Simulation summary

Compound; Space group; Case; Functional; Calculated E_g [eV]; expt.
SrZnGa(11-20) slab; P6_3/mmc; 9.1 Å thick layer; HISS+SOC; 0.00; -
InAs; P4_2/mnm; -; evGW0@r2SCAN; 0.39; InAs (zincblende, F-43m): band gap = 0.36 eV (300 K, direct)
Rb2TeBr4I2(101) slab; I4/m; 6.4 Å thick layer; r²SCAN; 2.36; -
MoCo2(001) slab; Cmcm; 8.2 Å thick layer; HSE; 0.00; -
PdTl2(101) slab; I4/mcm; 10.9 Å thick layer; r2SCAN+SOC; 0.00; bulk PdTl2 (C16, I4/mcm): band gap = 0 eV (a metal, no gap)
ScBiO3(100) slab; Pnma; 8.8 Å thick layer; N12-SX; 3.29; -
HfGeS(100) slab; P4/nmm; 3.6 Å thick layer; HSE; 0.00; -
PrTlTe2; R-3m; -; HSE; 0.00; -
ZnSbI; Cmcm; atomically thin sheet, 1 layer thick; HSE12+SOC; 1.63; -
MgRuGa; Amm2; (100) surface, 10.5 Å film; HSE; 0.00; -
Ag3CuAl2; P4mm; (110) surface, 8.6 Å film; HSE; 0.00; -
Fe(001) slab; Fm-3m; 3.4 Å thick layer; vdW-DF-C09; 0.00; bulk Fe (Im-3m): band gap = 0 eV (a metal, no gap)